* PdP4 (P21/c): DFT (PBEsol) constant-volume pressure rise per kelvin at 300 K from DFT-PBEsol 3.12 MPa/K
* LiHgSbS3 (Cc): r2SCAN+rVV10 ρ_calc 5.20 g/cm³, formation energy with respect to competing phases 29 meV atom⁻¹, cohesion energy 2.97 eV atom⁻¹
* LuIrGe (Pnma): DFT (r2SCAN) ΔHf -1.01 eV atom⁻¹
* Zr2Fe3Ni (R-3m): DFT (r2SCAN) largest local moment 2.47 Bohr magnetons, magnetisation μ0M 0.00 T, Fermi-level spin polarization magnitude 0.0 %, ferromagnetic stabilization energy relative to the lowest competing magnetic order -57 meV per magnetic atom
* Li5Ga4 (P-3m1): DFT (r2SCAN) transport spin polarization (negative if minority spins dominate) 0.0 %
* Cs2SrV2O7 (R-3m): hybrid DFT (HSE06) calculated band gap Eg 5.07 eV
* YZrN2 (I41/amd): linear response in PBEsol electron-phonon coupling constant λ 0.54
* CuAlP4 (P41): hybrid DFT (HSE06) calculated min. direct gap 1.81 eV
* Tl2ThSnTe4 (Imma): hybrid DFT (HSE06) calculated band gap Eg 1.05 eV
* CuBe2GaSe4 (I-4): DFT (r2SCAN) hole effective mass in the heaviest direction 0.836 mₑ, separation ΔE between the top valence band and the next lower band at the hole band edge 0.00 eV
* CsBiOSe (Cmc21): hybrid DFT (HSE06) calculated band gap Eg 1.58 eV
* Y2SiTe (R-3m): r2SCAN+rVV10 ρ_calc 5.08 g/cm³, formation energy with respect to competing phases 17 meV atom⁻¹, cohesion energy 5.31 eV atom⁻¹, density of states at the Fermi level 0.12 per eV per atom
* HfTi2Se6 (R-3): r2SCAN+D4 volume per atom 23.5 Å³/atom
* zinc thioaluminate (Fd-3m): hybrid DFT (HSE06) volume per atom 18.0 Å³/atom [observed: volume 17.88 Å³/atom (diffraction)]
* BaCu2Se2 (Pnma): hybrid DFT (HSE06) calculated min. direct gap 1.66 eV, ρ_calc 6.37 g/cm³, formation energy with respect to competing phases -30 meV atom⁻¹ [observed: band gap 1.8 eV (powder, 295 K, diffuse reflectance)]
* BaPt2AuGe (P4mm): DFT (r2SCAN) net magnetization 0.00 μ_B/atom
* Ra10V6O25 (P-6): DFT (r2SCAN) net magnetization 0.00 μ_B/atom
* NaHfRuH6 (I-4): DFT (r2SCAN) volume per atom 8.3 Å³/atom
* LuNiZn4 (P-6m2): DFT (r2SCAN) net magnetization 0.00 μ_B/atom
* Li2MgPb (F-43m): DFT (r2SCAN) highest Γ-point phonon frequency without LO–TO splitting 286 1/cm, lowest optical phonon frequency 154 1/cm, RMS phonon frequency 203 1/cm
* GeCl (P63/mmc): vdW-DF3-opt2 net magnetization 0.00 μ_B/atom
* Ba3Al2Ge2 (Immm): DFT (r2SCAN) smallest principal value of ħω_p 0.59 eV, α_sol (flat surface) 59 %, plasmonic figure of merit −ε′/ε″ at 633 nm 0.00, optical reflectivity at a wavelength of 633 nm 42 %, luminous transmittance in daylight (10 nm film) 32 %, difference in %R between polarizations (λ = 633 nm) 11 points
* CaOsAsF (P4/nmm): DFT (r2SCAN) ΔHf -1.87 eV atom⁻¹
* ilmenite-type CaPbO3 (R-3): r2SCAN with independent particles and r2SCAN's gap, where absorption reaches 1 per μm (remark: by direct transitions alone, 0.27 eV above the indirect gap) photon energy at which the absorption coefficient reaches 1 μm⁻¹ 2.25 eV
* PtSi2P2 (P21): r2SCAN+rVV10 volume per atom 16.6 Å³/atom
* Li2CrO2F (P-3m1): r2SCAN+U ρ_calc 3.80 g/cm³, formation energy with respect to competing phases 2 meV atom⁻¹
* ScPdGe (Pnma): DFT (r2SCAN) bandwidth of hyperbolic dispersion 0.00 eV, chroma 2, CIELAB L* 74, a* 1, CIELAB yellow-blue coordinate b* 1, smallest principal value of ħω_p 2.61 eV
* CsAlSbI7 (P3m1): r2SCAN+rVV10 ΔHf -0.79 eV atom⁻¹
* MgBe2Cl6 (C2): hybrid DFT (HSE06) calculated min. direct gap 7.23 eV
* CaBi2Cl2 (R-3m): rev-vdW-DF2 ΔHf -1.48 eV atom⁻¹
* TlICl (C2/c): r2SCAN+rVV10 calculated band gap Eg 1.26 eV
* Na3LiPb (R3m): r2SCAN+rVV10 net magnetization 0.00 μ_B/atom